DFT results

As measured, BN (phase not stated) has a static permittivity of 7.1. w-BN [P63mc] was studied in PW91, where its static k value equals 6.9.
Within MACE-MPA-0 (machine-learned potential), ZrGeSi2O8 [R3m] is found to have a ΔE_f of -2.67 eV per atom.
Mo₄TiTe₆Se₄ [P3m1] was studied in r2SCAN+rVV10 (remark: doubtful: it includes the strain energy of another functional's geometry), where its ΔE_f equals -0.37 eV per atom.
Within DFT-LDA, SnGe [P6₃mc] (+2.4% uniaxial deformation along [0001], cell otherwise fixed) is found to have a density of states N(E) averaged over approximately E_F ± 0.2 eV of 0.041 states/eV per atom, a strain energy of 5.977 meV per atom and a uniaxial stress (tension positive) of 2.809 GPa.
Within GGA-PBEsol, SnSi₄C₅ [I4̄m2] is found to have a ΔE_f of 0.00 eV per atom.
Within GGA-PBEsol, ZnCd₃S₄ [Pm] is found to have a calculated bandgap energy of 1.17 eV.
silica [P6₂22] (+4.5% [112̄0]/[11̄00] shear strain) was studied in Tersoff (force field), where its strain energy equals 3.281 meV per atom and its σ_shear equals 1.635 GPa.
Hf₂PbCaO₆ [Pmm2] was studied in MACE-MPA-0 (machine-learned potential), where its cell volume per atom equals 14.3 Å3/atom.
Experimentally, Li6FeCl8 (Fm-3m) has a = 10.293 Å (powder, X-ray diffraction). Li6FeCl8 [Fm-3m] was studied in GGA-PBE, where its ρ_calc equals 2.308 g cm⁻³, its mean NN distance equals 2.532 Å, its lattice parameter a equals 10.31 Å and its mean distance d_avg of the 6 nearest atoms from the Fe site equals 2.479 Å.
Within MACE-MPA-0 (machine-learned potential), SnHfSr₂O₆ [P4/mmm] is found to have a cell volume per atom of 14.0 Å3/atom.
WReS4 [P-6m2] (at 6 GPa) was studied in r2SCAN+rVV10, where its density of states N(E) averaged over approximately E_F ± 0.2 eV equals 0.542 states/eV per atom.
Within GFN1-xTB (tight binding), beta-Si3N4 [P63/m] (+1.5% biaxial strain in the (0001) plane, other dimensions held) is found to have a hole eff. mass (directional harmonic avg.) of 1.776 m_0, a strain energy of 7.408 meV per atom and an average of the two in-plane principal stresses (tension taken as positive) of 6.763 GPa.
In experiments on TlSbSe2 (monoclinic, P21), the band gap is 0.82 eV (single crystal). Within rev-vdW-DF2, TlSbSe₂ [R3̄m] is found to have a calculated bandgap energy of 0.00 eV.
Within MACE-MPA-0 (machine-learned potential), Cu₇InO₄ [C2/m] is found to have a G_H of 8.00 GPa, a VRH-averaged elastic modulus E of 23.07 GPa, an isotropic Poisson ratio (VRH) of 0.442, a polycrystalline longitudinal sound velocity of 3.575 km/s, a polycrystalline transverse sound velocity of 1.157 km/s and an elastic-constant Debye temperature T_D of 161.0 K.
Experiment gives unstrained Ba2YNbO6 (Fm-3m) a highest zone-centre phonon of 806 cm⁻¹ (powder, Raman). Within r²SCAN, double perovskite BYNO (+1.5% (110) biaxial strain) (remark: without LO-TO splitting) is found to have a highest Γ-point phonon frequency of 789 cm-1.
K5AuAs2 [P63/mmc] (+1.6% biaxial strain in the (10-10) plane, other dimensions held) was studied in GGA-PBEsol (remark: doubtful: the gap is so narrow that the bands may be inverted), where its hole eff. mass (directional harmonic avg.) equals 2.301 m_0.
Si₃C₅ [P4̄3m] (-0.75% (001) biaxial strain) was studied in GGA-PBE, where its cell volume per atom equals 9.2 Å3/atom.
Within PET-OMat-S (machine-learned potential), tungsten phosphide [P6₃/mmc] is found to have an energy relative to the WC-type phase of 698.2 meV per atom.
BaSrMg4Sb4 [P-3m1] (on the lattice of BaSrMg4Bi4) was studied in GGA-PBE, where its hole eff. mass (directional harmonic avg.) equals 0.214 m_0.
Within DFT-LDA, germanium carbide [Imm2] (remark: doubtful) is found to have a density of states N(E) averaged over approximately E_F ± 0.2 eV of 0.320 states/eV per atom.
Within GGA-PBEsol, CrLiNaO₄ [Cmcm] (+6.75% [001]/[100] shear strain) is found to have a calculated direct band gap of 2.670 eV.
Within PET-OMAD-S (machine-learned potential), CdAg₂ [I4/mmm] (+0.75% (001) biaxial strain) is found to have a lowest zone-center optical phonon frequency (negative if imaginary) of 124.5 cm-1.
CsCa4AsO3 [P-6m2] was studied in RPBE, where its hole eff. mass (directional harmonic avg.) equals 2.101 m_0.
Within r²SCAN, HfSi₅Ge₆ [Cm] is found to have a ρ_calc of 4.955 g cm⁻³, a mean NN distance of 2.408 Å, a lattice parameter a of 17.64 Å, a b-axis length of 3.943 Å, a c lattice constant of 7.616 Å and a cell angle beta (conventional cell) of 107.3 degrees.
Within rSCAN, ReMo₃ [P4/mmm] is found to have a density of states N(E) averaged over approximately E_F ± 0.2 eV of 0.808 states/eV per atom and an average electron speed at the Fermi level of 5.552 10⁵ m/s.
rhombohedral perovskite rubidium germanium iodide (+1.5% (101̄0) biaxial strain) was studied in HSEsol, where its calculated bandgap energy equals 0.67 eV.
Within GGA-PBE, Na₂K₂OI₂ [I4/mmm] is found to have a ΔE_f of -1.33 eV per atom.
Mg₂GeZnO₄ [R3m] was studied in WC, where its cell volume per atom equals 10.5 Å3/atom.
Within rev-vdW-DF2, HfTiSe2Te2 [P3m1] (-1.5% biaxial strain in the (0001) plane) is found to have a cell volume per atom of 26.0 Å3/atom.
magnesium silicon arsenide [R3̄m] (+3% (0001) biaxial strain) was studied in rSCAN, where its density of states N(E) averaged over approximately E_F ± 0.2 eV equals 0.472 states/eV per atom, its average electron speed at the Fermi level equals 5.537 10⁵ m/s, its strain energy equals 17.08 meV per atom and its average of the two in-plane principal stresses (tension taken as positive) equals 4.364 GPa.
Within GFN1-xTB (tight binding), SnSi₃ [P3m1] (using the GeSi₃ cell parameters) (remark: without LO-TO splitting) is found to have a highest Γ-point phonon frequency of 502 cm-1.
SnF₂Br₂ [Cmmm] (+1.2% (010) biaxial strain) was studied in r2SCAN+D3(BJ), where its calculated bandgap energy equals 1.86 eV.